Task: estimate the DFT (r2SCAN) result for Ca₄₈SnGe₇O₆₄ [Fm3̄m, no. 225].
Answer: theoretical band gap 3.29 eV

Q: What does DFT (r2SCAN) give for Bi₆WO₁₂ [R3̄, no. 148]?
A: The theoretical band gap is 2.71 eV.

Q: What does hybrid DFT (HSE06) give for Ag₂CdSiSe₂S₂ [C2, no. 5]?
A: The theoretical band gap is 1.77 eV.

Q: What does an optimally tuned hybrid with spin-orbit coupling give for LiCuCl₄ [P2₁/c, no. 14]?
A: The theoretical band gap is 2.23 eV.

Task: estimate the hybrid DFT (HSE06) result for PN₉S [P2₁/c, no. 14].
Answer: theoretical band gap 4.39 eV

Task: estimate the DD-r2SCANH with spin-orbit coupling result for Mg₂HgCdS₄ [P4̄m2, no. 115].
Answer: theoretical band gap 3.13 eV

Task: estimate the evGW0 result for Cd₅Te₄Se [P3m1, no. 156].
Answer: theoretical band gap 1.41 eV
When Cd5Te4Se (alloy, F-43m) is measured, the band gap is 1.43 eV (photoluminescence).

Q: What does hybrid DFT (HSE06) give for Cu2CdSiTe2S2 [Fmm2]?
A: The theoretical band gap is 1.19 eV.